Calculated properties

1. Mo1 Pt1 Si1 in Pnma: HSE06 cell volume per atom 14.3 Å3/atom
2. rock-salt KBr in Fm-3m: PET-OMat-S (machine-learned potential) cell volume per atom 37.8 Å3/atom [observed: volume = 35.69 Å³/atom (diffraction)]